Calculated properties

Within DFT-PBEsol, HfNbC2 (space group P4/mmm) is found to have a V/N of 11.6 Å³/atom.

CaCuN (space group P63/mmc, no. 194) was studied in PET-MAD-S 1.6 (machine-learned potential), where its V/N equals 13.4 Å³/atom.

CdCl2 (space group R-3m) was studied in PBE+D3(BJ), where its V/N equals 25.0 Å³/atom. In experiments on CdCl2 (R-3m), the volume is 24.94 Å³/atom (diffraction).

Within DFT-PBEsol, Pb (space group I41/amd, no. 141) is found to have a V/N of 31.1 Å³/atom. Measurements on Pb (Fm-3m) find a volume of 30.32 Å³/atom (diffraction).